Computed values

PET-OMat-S (machine-learned potential) predicts that Co2PtAl4 in R-3m (ordered R-3m structure with 50% unlike-atom pairs) has a formation energy from the elements of -0.69 eV atom⁻¹.
vdW-DF-cx predicts that CaSnTe2 in P4/mmm has an atomic volume of 32.0 Å^3/atom.
HSE06 predicts that Cd4Sb2S in I4/mmm has an atomic volume of 27.9 Å^3/atom.
HSE06 predicts that KBe4As3 in P4/mmm has a theoretical minimum direct band gap of 1.528 eV and a harmonic mean of the directional hole effective masses of 0.280 m₀.
AM05 predicts that Zn3S2Te in P63mc has an average electron effective mass of 0.14 m₀.
PBEsol gives MgLuCu2 in Cmcm a N(E) within ~0.2 eV of E_F of 0.511 states/eV per atom and a total-energy difference E − E_Fm-3m of 51.21 meV per atom.
optPBE-vdW predicts that TaV2Nb2Si10 in I4/mmm (remark: doubtful: it includes the strain energy of another functional's geometry) has a formation energy from the elements of -0.28 eV atom⁻¹.
PET-MAD-S 1.6+D3(BJ) (machine-learned potential) predicts that C8H9NOS in P-1 (1.5 GPa) has an atomic volume of 8.8 Å^3/atom. Measurements on C8H9NOS (P-1) at ambient pressure find a volume of 10.35 Å³/atom (223 K, diffraction).
PBEsol+DMFT predicts that CoPt2Ni5 in Cmmm has a largest persistent d-electron local moment in the paramagnet of 1.326 μ_B, a maximum instantaneous local moment of a d shell of 1.789 μ_B and a m*/m_band of 2.270.
HSE06 gives Pb4S3Te in Amm2 a theoretical band gap of 0.86 eV.
rVV10 predicts that C10H12N2O8Se2 in P-1 (in the C10H12N2O8S2 lattice) has an average electron effective mass of 4.31 m₀.
mBJ predicts that Al5PAs3Sb in C2 (ordered C2 structure with 50% unlike-atom pairs) has a harmonic mean of the directional hole effective masses of 0.333 m₀.
SevenNet-0+D3(BJ) (machine-learned potential) predicts that Ga3Al5N8 in Pm (ordered Pm structure with 58% unlike-atom pairs) has an energy relative to the Pm ordering with 50% unlike pairs of -2.672 meV per atom.
vdW-DF2 gives FePt2Pd6 in C2/m ([001]–[010] shear strain: +4.5%) a N(E) within ~0.2 eV of E_F of 1.085 states/eV per atom, a spin polarisation of the electronic states near the Fermi level of -11.24 % and a largest local spin magnetic moment μ_spin of 3.148 μ_B.
revTPSS predicts that Si5C in P2/m has a N(E) within ~0.4 eV of E_F of 0.111 states/eV per atom.
PBEsol gives MgIn2SeSTe2 in P1 (ordered P1 structure with 50% unlike-atom pairs) a formation energy from the elements of -0.56 eV atom⁻¹.